At the GGA-PBEsol level, chalcopyrite AgAlSe2 in I-42d (+2% uniaxial strain along [001], other dimensions held) (remark: doubtful) shows a static dielectric constant of 9.8.
According to HSE06+BSE, HfSiO4 in I41/amd has a binding energy of the first direct exciton of 1.007 eV, a photon energy of the first optically allowed exciton resonance of 6.612 eV and a real part of the complex refractive index at 589 nm with excitonic effects of 2.020.
At the r²SCAN+SOC level, CuAgIn2S4 in I-4, #82 shows a calculated energy band gap of 0.43 eV.
At the r²SCAN+D3(BJ) level, YSi2TaO8 in I-4m2, #119 shows a lowest optical-branch frequency at the BZ center (negative for an imaginary mode) of 116.7 cm⁻¹, a direction-averaged optical dielectric constant of 3.869, a n_∞ (orientational average) of 1.967 and an optical birefringence (extraordinary minus ordinary) of 0.081.
According to r²SCAN, Na3PSe4 in Pmn21, #31 (in the Ag3PSe4 lattice) (remark: without LO-TO splitting) has a highest-frequency Γ mode without LO–TO splitting of 464 cm⁻¹.
According to HSE06+BSE, AlGaO2Cl2 in Pmm2 (on the lattice of AlInO2Cl2) has a binding energy of the first direct exciton of 0.924 eV, a photon energy of the first optically allowed exciton resonance of 4.764 eV and a real part of the complex refractive index at 589 nm with excitonic effects of 1.876.
According to GGA-PBEsol, NaTl2NbSe4 in I-42m, #121 has a static dielectric constant of 20.9.
At the SevenNet-0 (machine-learned potential) level, InAlN2 in Pmc21, #26 ((010)-plane biaxial strain: -2.4%) shows a cell volume per atom of 12.7 Å³ per atom.
According to HSE, HfNbMoN3 in P312, #149 (remark: without LO-TO splitting) has a highest-frequency Γ mode without LO–TO splitting of 609 cm⁻¹.
At the SG4 level, β-CoGa (uniaxial strain ∥ [001]: +1%) shows a strain energy of 0.331 meV atom⁻¹ and an axial stress under uniaxial loading (tensile positive) of 0.792 GPa.
At the LDA level, MgCdZnS3 in R3m, #160 shows a calculated direct band gap of 1.515 eV.
In the lab, HfZrB4 (alloy, P6/mmm) shows a Young's modulus of 528.2 GPa (98% dense, micro-indentation). At the HSE level, HfZrB4 in P6/mmm shows a density of states N(E) averaged over approximately E_F ± 0.2 eV of 0.080 states/eV per atom, a shear modulus (VRH average) of 262.5 GPa, a Young's modulus E in the Hill approximation of 587.4 GPa, an elastic constant C11 of 628.7 GPa, an elastic constant C12 of 54.89 GPa and an elastic constant C13 of 117.8 GPa.
At the r²SCAN+D3(BJ) level, InPS3 in Cmc21, #36 shows a cell volume per atom of 20.8 Å³ per atom.
At the LDA level, MnGa2Sn6 in P-62m (remark: not the ground state; doubtful: it includes the strain energy of another functional's geometry) shows a formation energy from the elements of 0.17 eV/atom.
According to HSE, YRu2GeSi in I4mm has an elastic constant C44 of 68.57 GPa, a Poisson's ratio from the Hill-averaged bulk and shear moduli of 0.273, a polycrystalline longitudinal sound velocity of 5.890 km/s, a shear sound speed (polycrystalline) of 3.292 km/s and a θ_D^el of 425.0 K.
According to HSE06+D3(BJ), POFCl2 in P21/c, #14 (at a pressure of 4 GPa) has a lowest optical-branch frequency at the BZ center (negative for an imaginary mode) of 47.32 cm⁻¹.
At the GGA-PBEsol level, Pb5Se4Te in I4/mmm, #139 shows an incompressibility of 51 GPa.
At the r²SCAN level, Ti3MoC2N2 in Cmmm, #65 shows a formation energy from the elements of -1.23 eV/atom.
According to optB88-vdW, Ca2Cu2AsBi in Amm2, #38 has a cell volume per atom of 23.2 Å³ per atom.
At the HSE level, HfRh2Ni in P4/mmm shows a θ_D^el of 407.9 K.
At the HSE level, SrCaPt3Zn in R3m, #160 (remark: without LO-TO splitting) shows a highest-frequency Γ mode without LO–TO splitting of 216 cm⁻¹.
Experimentally, HfS2 (P-3m1) has a band gap of 1.96 eV. According to rVV10, HfS2 in Pa-3, #205 has a calculated energy band gap of 0.55 eV.
At the PET-MAD-S 1.6 (machine-learned potential) level, CaZnGa3 in I-4m2 shows a cell volume per atom of 19.1 Å³ per atom.
At the optB88-vdW level, La3AlO in Pm-3m shows a cell volume per atom of 26.1 Å³ per atom.